First-principles data

Compound & Symmetry & Case & Method & Remark & Result & measured \\
\hline
Au$_5$Sn & R32 & Re incorporated on the Au sublattice (next to 10 Au and 2 Sn), 1 in 20 & MS1 & doubtful: it includes the strain energy of another functional's geometry & ΔE$_{sub}$ 2.46 eV & - \\
FeSi$_2$ & Fm$\bar{3}$m & (1 1 0) surface plane, 9.4 Å film & TM & - & γ$_{surf}$ 1.92 J/m² & - \\
rutile VO2 & P42/mnm & Se substituting for O, 1 in 16 & mBEEF & - & average DOS within approximately ±0.4 eV of the Fermi level 0.177 states/eV per atom; net spin magnetization integrated over the cell 8 μB; maximum site-projected spin moment 1.462 μB & - \\
Tl2MnGeCl6 & R-3 & (10-10) surface, 8.3 Å film & BEEF-vdW & not the ground state & electron affinity χ 3.67 eV & - \\
Zn$_2$GaMg & P$\bar{1}$ & - & DFT-r2SCAN & - & average DOS within approximately ±0.4 eV of the Fermi level 0.301 states/eV per atom & - \\
NbVMo$_3$ & Cmcm & (0 0 1) surface plane, 6.6 Å film & DFT-r2SCAN & - & average DOS within approximately ±0.2 eV of the Fermi level 1.031 states/eV per atom & - \\
Ge & P43212 & - & PET-OMat-S (machine-learned potential) & - & cell volume per atom 21.7 A^3/atom & volume 20.45 Å³/atom (diffraction) \\
K2HgTe2 & C2/m & (110) surface, 14.6 Å film & HISS & - & electron affinity χ 1.32 eV & - \\
NbMnFeAl & F$\bar{4}$3m & Ta incorporated on the Nb sublattice, 1 in 8 & DFT-r2SCAN & - & a 6.141 angstrom; average bond length at the dopant site (8 nearest neighbors) 2.655 angstrom; change in average atomic volume -0.160 % & - \\
Ta8Ni & I4/mmm & - & DFT-PBEsol & without LO-TO splitting & highest-frequency Γ mode without LO–TO splitting 176 cm^-1 & - \\
HfGe$_2$Si$_3$N$_8$ & C2/m & - & r2SCANh & - & calculated largest gap near E$_F$ 2.477 eV; calculated E$_{gap}$ (HOMO-LUMO) 2.477 eV & - \\
Nb$_2$Ni$_3$Si & P6$_3$/mmc & neutral Nb on the Ni site, 36-atom cell & r2SCAN+rVV10 & - & average DOS within approximately ±0.4 eV of the Fermi level 1.070 states/eV per atom & - \\
MnPt$_6$Ni$_5$ & P2/m & - & DFT-PBEsol & without LO-TO splitting & highest-frequency Γ mode without LO–TO splitting 260 cm^-1 & - \\
PdSe2 & Pa-3 & Li substituting for Pd, 1 in 8 & DFT-r2SCAN & - & average DOS within approximately ±0.4 eV of the Fermi level 0.526 states/eV per atom & - \\
MnRhSi & Pnma & Au incorporated on the Rh sublattice, 1 in 8 & DFT-PBEsol & - & average DOS within approximately ±0.4 eV of the Fermi level 0.575 states/eV per atom; spin polarization near E$_F$ -31.66 %; net spin magnetization integrated over the cell 25.66 μB; maximum site-projected spin moment 3.245 μB & - \\
Tl2MnCl2Br4 & I4/mmm & (101) surface, 5.7 Å film & PBEsol+SOC & - & maximum site-projected spin moment 2.942 μB; largest orbital moment magnitude on any atom 0.034 μB & - \\
ordered Mg$_{0.25}$Cd$_{0.5}$Zn$_{0.25}$Te & P$\bar{4}$2m & - & DFT (LDA) & - & cell volume per atom 31.6 A^3/atom & - \\
Zr$_2$Ta$_2$WC$_5$ & C2/m & neutral Zr monovacancy, 30-atom cell, from the pure elements & DFT-PBEsol & doubtful: it relaxed to a cell whose proportions differ from the given one's by over 8% & E$_f$ 5.96 eV & - \\
SrIrZnO$_5$ & C2/c & neutral Ir on the Zn site, 32-atom cell, from the pure elements & MACE-MPA-0 (machine-learned potential) & - & E$_f$ 2.13 eV & - \\
Au$_6$Cu$_7$ & R$\bar{3}$m & Li incorporated on the Au sublattice (16-fold site), 1 in 24 & DFT-r2SCAN & - & average DOS within approximately ±0.4 eV of the Fermi level 0.290 states/eV per atom & - \\
SbTeCl & P3m1 & sheet, 2 layers & HISS+SOC & doubtful & ionisation energy 7.37 eV & - \\
La$_2$Ir$_2$Ni & Immm & (1 0 0) surface plane, 4.3 Å film & DFT-HSE06 & - & calculated band gap 0.00 eV & - \\
BaCaZnS3 & Cmcm & neutral Ca-on-Ba antisite, 36-atom cell, from the pure elements & DFT-PBEsol & - & E$_f$ 0.78 eV & - \\
KFeMo$_2$O$_8$ & P$\bar{3}$m1 & (10$\bar{1}$0) surface plane, 4.9 Å film & HSE12 & - & net spin moment 0.42 μB/atom & - \\